{"compound": "VMgBr6", "space_group": "#148", "system": "+1.5% (0001) biaxial strain", "method": "r2SCAN", "calculated band gap Eg [eV]": 0.0}
{"compound": "Mo3Nb", "space_group": "#71", "method": "HSE06", "calculated band gap Eg [eV]": 0.0}
{"compound": "SnZnRb2Te4", "space_group": "#121", "system": "-1.5% [001] uniaxial strain", "method": "rMGGAC", "calculated direct band gap [eV]": 1.920}
{"compound": "Cr2N", "space_group": "P42/mnm", "method": "mBEEF", "DOS near EF (about ±0.2 eV) [states/eV per atom]": 1.102}
{"compound": "NiCo4Ir3", "space_group": "#99", "method": "r2SCAN", "magnetic moment per atom [μ_B/atom]": 1.4}
{"compound": "Mg4Rh8Al3Si", "space_group": "Pm-3m", "method": "HSE06", "calculated band gap Eg [eV]": 0.0}
{"compound": "AlInSbAs", "space_group": "#156", "method": "HSE06", "calculated direct band gap [eV]": 0.646}
{"compound": "Ir2MoHg", "space_group": "#123", "method": "optB88-vdW", "calculated band gap Eg [eV]": 0.0}
{"compound": "Tl3AlNi6Y2", "space_group": "#12", "system": "+2% (100) biaxial strain", "method": "PBEsol", "DOS near EF (about ±0.4 eV) [states/eV per atom]": 0.860, "E_strain [meV atom⁻¹]": 4.645, "average in-plane stress (tensile positive) [GPa]": 2.157}
{"compound": "ZrAgSi2", "space_group": "P4/nmm", "method": "PBEsol", "DOS near EF (about ±0.2 eV) [states/eV per atom]": 0.426, "GH [GPa]": 78.94, "E_VRH [GPa]": 197.6, "elastic stiffness constant C11 [GPa]": 226.5, "elastic stiffness constant C12 [GPa]": 116.2, "elastic stiffness constant C13 [GPa]": 84.11}
{"compound": "CoIrFe4Si2", "space_group": "#115", "method": "r2SCAN", "DOS near EF (about ±0.2 eV) [states/eV per atom]": 0.413, "spin polarization near the Fermi level [%]": 3.64, "GH [GPa]": 92.27, "E_VRH [GPa]": 243.8, "elastic stiffness constant C11 [GPa]": 388.3, "elastic stiffness constant C12 [GPa]": 96.10}
{"compound": "KSbF4", "space_group": "#5", "method": "r2SCAN", "bulk modulus B0 [GPa]": 20}
{"compound": "AgAlSe2O8", "space_group": "C2/m", "system": "at 6 GPa", "method": "HSE06", "calculated direct band gap [eV]": 3.838}
{"compound": "LuSF", "space_group": "R-3m", "system": "+3.38% shear strain between [0001] and [11-20]", "method": "r2SCAN", "remark": "doubtful", "CBM effective mass [m0]": 0.54}
{"compound": "Fe2Si", "space_group": "P-62m", "system": "at 3 GPa", "method": "PBEsol", "DOS near EF (about ±0.2 eV) [states/eV per atom]": 0.835, "spin polarization near the Fermi level [%]": -26.99, "largest on-site spin moment [Bohr magnetons]": 1.930}
{"compound": "GaTlF6", "space_group": "#148", "system": "-1.5% (0001) biaxial strain", "method": "QSGW", "calculated direct band gap [eV]": 8.281}
{"compound": "C56H62Sn2", "space_group": "#2", "method": "r2SCAN+D3(BJ)", "directionally averaged hole effective mass (harmonic mean) [m0]": 0.844}
{"compound": "Sc2STe2", "space_group": "R-3m", "method": "HSE06", "calculated band gap Eg [eV]": 0.5}
{"compound": "ZnPd4La", "space_group": "#65", "method": "SevenNet-0 (machine-learned potential)", "lowest Γ-point phonon frequency excluding acoustic modes (imaginary reported as negative) [cm-1]": 24.35}
{"compound": "Cu3Pt2Co", "space_group": "#47", "system": "+1% (001) biaxial strain", "method": "PBEsol", "magnetic moment per atom [μ_B/atom]": 0.4}
{"compound": "Pb4HgSeTe4", "space_group": "I4mm", "method": "HSEsol", "DOS near EF (about ±0.2 eV) [states/eV per atom]": 0.096}
{"compound": "C18H14O2Se2", "space_group": "#2", "system": "-1.5% (010) biaxial strain", "method": "GW (G0W0 from HSE06)", "calculated band gap Eg [eV]": 2.1}
{"compound": "Mn2NpSi2", "space_group": "#123", "method": "PBEsol+SOC", "DOS near EF (about ±0.4 eV) [states/eV per atom]": 1.456, "largest on-site spin moment [Bohr magnetons]": 2.774, "largest orbital moment magnitude on any atom [Bohr magnetons]": 3.092}
{"compound": "NbAgO3", "space_group": "#12", "method": "TM", "median energy of optical transitions [eV]": 6.113}
{"compound": "Ba3CoNb2O9", "space_group": "P-3m1", "lab value": "a = 5.771, c = 7.081 Å (0.244 K, neutron powder diffraction)", "method": "PBEsol", "lattice constant a [Å]": 5.718, "cell length c [Å]": 7.023, "density [g/cm3]": 6.686, "avg. NN distance rNN [Å]": 2.153, "minimum distance from Nb to its nearest neighbors [Å]": 1.930, "d_max from Nb to its first coordination shell [Å]": 2.072}
{"compound": "Zr3VSi4C8", "space_group": "P1", "method": "WC", "remark": "doubtful: it includes the strain energy of another functional's geometry", "ΔEf [eV atom⁻¹]": -0.1}
{"compound": "AlLiTl2H6", "space_group": "#225", "method": "HSE06", "atomic volume [Å³ per atom]": 12}
{"compound": "CaBa3Si2O9", "space_group": "#164", "method": "PBEsol", "DOS near EF (about ±0.4 eV) [states/eV per atom]": 0.629}
{"compound": "K2MgCoH6", "space_group": "P-3m1", "method": "r2SCAN+rVV10", "DOS near EF (about ±0.2 eV) [states/eV per atom]": 0.293}
{"compound": "Cu2AgFrS2", "space_group": "#12", "system": "C2/m-type order, 33% pairs of dissimilar atoms", "method": "PBEsol", "atomic volume [Å³ per atom]": 29}
{"compound": "GaCdSc", "space_group": "#187", "system": "cell parameters taken from ScAgGa", "method": "r2SCAN", "avg. NN distance rNN [Å]": 2.736, "average of the 3 shortest interatomic distances from the Cd site [Å]": 2.586}
{"compound": "Ca4CdSn2", "space_group": "R-3m", "system": "at 6 GPa", "method": "OFR2", "DOS near EF (about ±0.2 eV) [states/eV per atom]": 0.233}